Q: What does DFT (PBEsol) give for ordered Sn$_{1.5}$Ge$_{0.5}$C (I$\bar{4}$m2) (+1.5% uniaxial strain parallel to [110]) (remark: doubtful)?
A: The density of states within about 0.2 eV of the Fermi energy is 0.095 states/eV per atom.

Q: What does DFT-LDA give for Ge2SbGaTe5 (P3m1) (-0.75% biaxial strain in the (0001) plane)?
A: The density of states within about 0.2 eV of the Fermi energy is 0.308 states/eV per atom.

Task: estimate the rev-vdW-DF2 result for O$_{6}$SbSn$_{2}$V (Amm2).
Answer: mass density 5.254 g cm⁻³, mean NN distance 1.971 Å, a-axis lattice constant 6.313 Å, lattice parameter b 3.662 Å, c lattice constant 13.84 Å and average nearest-neighbor distance at the 4-coordinate V site 1.807 Å

Q: What does r2SCAN meta-GGA give for ZnSiO3 (Pbcm)?
A: The volume is 13.9 Å³/atom.
When ZnSiO3 (C2/c) is measured, the volume is 11.05 Å³/atom (diffraction).